DFT results

* K2SCl4Br2 (I4/mmm): HLE16 electron effective mass 0.90 m_e
* Rb2Pt3S4 (Fmmm), -1% isotropic strain within the (001) plane: DFT (LDA) electron effective mass 0.78 m_e
* La2STeH2 (P-3m1), +1% uniaxial strain along [1-100]: DFT-r2SCAN electron effective mass 0.39 m_e
* C9Cl5N (P-1): TASK (remark: doubtful) electron effective mass 4.11 m_e
* Ag2Zn2AlGaSe6 (P1), -4.5% uniaxial strain along [010]: r2SCAN+D3(BJ) electron effective mass 0.13 m_e
* boron monophosphide (BP) (P63/mmc), +1.5% isotropic strain within the (0001) plane: DFT (LDA) electron effective mass 0.46 m_e [lab value: unstrained BP (zincblende, F-43m): electron mass = 0.67 m_e (300 K)]
* GeSi2O6 (C222), -1.6% isotropic strain within the (001) plane: DFT-r2SCAN electron effective mass 0.54 m_e
* SrOsF6 (R-3): DFT-HSE06 (remark: doubtful) electron effective mass 7.39 m_e
* K2NiF4-type rubidium tetrafluorozincate: DFT-HSE06 electron effective mass 0.48 m_e
* ordered TlAlSe0.5S1.5 (C2/m): DFT-r2SCAN electron effective mass 0.90 m_e
* InAl2As2Sb (Cm): vdW-DF-cx electron effective mass 0.06 m_e
* Hf2TiSiO8 (P2/m), at 3 GPa: optB88-vdW (remark: doubtful) electron effective mass 1.30 m_e
* C5H3Cl2HgI2P (C2/c): rVV10 electron effective mass 0.98 m_e
* C3H6N8 (P-1), -1% isotropic strain within the (001) plane: r2SCAN+D3(BJ) (remark: doubtful) electron effective mass 4.06 m_e
* Ga2BN3 (Imm2), at 10 GPa: DFT-PBEsol (remark: doubtful) electron effective mass 0.40 m_e
* Sr2Sc2O5 (P4/mmm), -3% uniaxial strain along [100], other dimensions held: DFT-HSE06 electron effective mass 0.74 m_e
* thiourea phase V (thiocarbamide): rVV10 electron effective mass 1.52 m_e
* lead sulphide (PbS) (R3m): DFT-PBEsol electron effective mass 0.93 m_e [lab value: PbS (Fm-3m): electron mass = 0.16 m_e (300 K, n-type, 1-17e17 cm-3, apparent Faraday mass assuming spherical energy surfaces, Faraday rotation)]
* CuCNSe (P63mc): DFT (LDA) (remark: doubtful) electron effective mass 0.49 m_e
* pyrite-type SiN2: DFT (LDA) (remark: doubtful) electron effective mass 0.55 m_e
* SrPtF6 (Fm-3m), +4.5% isotropic strain within the (001) plane: DFT (LDA) (remark: doubtful) electron effective mass 1.54 m_e
* β-acetonitrile (methyl cyanide), at 2 GPa: r2SCAN+D4 electron effective mass 1.03 m_e
* MgCdZnSnS4 (I-4): DFT-r2SCAN electron effective mass 0.54 m_e
* distrontium stannate (Sr2SnO4) (P21/c), ε_[010] = +0.8%, uniaxial: DFT-PBEsol electron effective mass 0.38 m_e
* PbZnOTe (P63mc): DFT-r2SCAN electron effective mass 0.34 m_e
* Mg4ZnSe5 (R3m): DFT-PBEsol electron effective mass 0.16 m_e
* SnPbMg2Se2Te2 (P3m1), -3% biaxial strain in the (0001) plane: SCAN electron effective mass 0.42 m_e
* Na2AlScTe4 (P2/m): DFT-r2SCAN (remark: doubtful: the gap is so narrow that the bands may be inverted) electron effective mass 0.35 m_e
* Zn3In2Se6 (R3), ε_[11-20] = +0.75%, uniaxial: DFT-PBEsol electron effective mass 0.09 m_e
* Pb4SnSe2Te3 (R3m): revTPSS electron effective mass 0.13 m_e
* C6H4F8N2O6 (P-1): DFT (LDA) (remark: doubtful) electron effective mass 8.73 m_e
* zinc-blende cadmium(II) selenide (F-43m), +0.8% isotropic strain within the (110) plane: DFT-PBEsol electron effective mass 0.05 m_e [lab value: CdSe (F-43m): electron mass = 0.119 m_e (film, doped, 10.5 nm, 4.2 K, cyclotron resonance)]